Formula	Space group	System	Method	Remark	Result	experiment
ZrTaNb2N4	R-3m, #166	under 8 GPa	PET-OMat-S (machine-learned potential)	-	atomic volume 11.0 Å³/atom	-
Ge-I	-	-	LDA	without LO-TO splitting	highest phonon wavenumber at q = 0 (without LO–TO splitting) 294 cm^-1	highest zone-centre phonon = 300.6 cm⁻¹ (diamond, Raman)
WRe	Cmmm, #65	(100) biaxial strain, ε = -1%	r²SCAN	-	wavenumber of the lowest-lying optical phonon at the Brillouin zone centre (negative if imaginary) 101.8 cm^-1	-
K2PtSeS	Pmmm, #47	(001) biaxial strain, ε = -2.4%	LDA	-	wavenumber of the lowest-lying optical phonon at the Brillouin zone centre (negative if imaginary) 39.09 cm^-1	-
Hf2TiGeO8	Cm	-	PBE0	-	computed direct band gap 5.439 eV	-
RbAu	Pm-3m, #221	-	WC	-	computed direct band gap 1.824 eV	-
SnGeSi4	P-1, #2	under uniaxial strain of -1.5% in the [010] direction	HSE03	-	computed bandgap energy 0.74 eV	-
Zn2AsI	P3m1, #156	-	PBE+D3	-	ΔE_f -0.34 eV/atom	-
SnGe2N4	Pm, #6	under uniaxial strain of -1.5% in the [100] direction	PBE	doubtful	harmonic average of the effective mass of holes over crystal directions 2.275 mₑ	-
PdZnAl4	I422, #97	(100) biaxial strain, ε = -1.2%	PBE	-	N(E) within ~0.2 eV of E_F 0.357 states/eV per atom; strain energy E_s 2.887 meV/atom; average in-plane normal stress (+ tensile, − compressive) -2.191 GPa	-
Cu2InGaO4	P2/m	-	HSE06	-	computed direct band gap 2.084 eV	-
ordered Ni2Si0.5Ge0.5	P-6m2, #187	-	PBEsol	-	density 8.431 g/cm³; ⟨d_NN⟩ 2.323 angstrom; a 3.920 angstrom; lattice constant c 4.965 angstrom; avg. 1NN shell distance (Ni site) 2.514 angstrom	-
ordered Mg0.5Cd0.5Te	I-42d, #122	-	PBEsol	-	atomic volume 33.8 Å³/atom	-
B2NP	P-6m2, #187	-	rev-vdW-DF2	-	ΔE_f 0.11 eV/atom	-
TiSiO4	Cc, #9	-	HSE06	-	computed direct band gap 5.569 eV	-
LiAgCSe3	Cc, #9	under 6 GPa	PBEsol	-	atomic volume 18.0 Å³/atom	-
γ-P3N5	-	-3.6% biaxial (001) strain at constant perpendicular cell length	LDA	-	ε(0) 10.4	P3N5 (amorphous): static permittivity = 4.4 (film, 298 K, plasma-deposited, independent of frequency)
Sc2Al3BN6	Cm	-	r²SCAN	-	computed direct band gap 3.307 eV	-
NbW3S8	Imm2, #44	-	rev-vdW-DF2	-	N(E) within ~0.4 eV of E_F 0.278 states/eV per atom	-
L10 PtFe	P4/mmm	at 1.5 GPa	PBEsol	-	a 3.165 angstrom; lattice constant c 2.691 angstrom; density 15.46 g/cm³; ⟨d_NN⟩ 2.611 angstrom; shortest Fe–X distance (X in the first shell) 2.611 angstrom; first-shell Fe bond distance (max.) 2.691 angstrom	PtFe (P4/mmm) at ambient pressure: a = 2.724, c = 3.72 Å (X-ray diffraction); PtFe (tetraferroplatinum, P4/mmm) at ambient pressure: density = 15.07 g/cm³
TlNa2	P6/mmm, #191	-	PW91	-	ħω_p (directional average) 5.251 eV; unscreened plasma energy in the basal plane 3.952 eV; intraband plasma frequency ω_p (E ∥ c) 7.175 eV; mean ρ_0 × λ over crystal directions 15.23 10⁻¹⁶ Ω m²; basal-plane resistivity scaling figure of merit (ρ_0λ) 24.75 10⁻¹⁶ Ω m²; ρλ along the c-axis 8.607 10⁻¹⁶ Ω m²	-
CuSnO2	P4mm, #99	(001) biaxial strain, ε = -0.5%	rev-vdW-DF2	-	strain perpendicular to the (001) plane 0.831 %	-
PtAgCu2	C2/m, #12	-	SevenNet-0 (machine-learned potential)	-	arithmetic mean of the Voigt and Reuss shear moduli 37.05 GPa; Hill-averaged Young's modulus 102.0 GPa; Poisson's ratio from the Hill-averaged bulk and shear moduli 0.376; polycrystalline longitudinal sound velocity 3.901 km/s; aggregate shear-wave velocity V_S 1.737 km/s; Debye temperature from elastic wave velocities 239.1 K	-
BAlP2	P3m1, #156	-	PBE	-	ΔE_f -0.22 eV/atom	-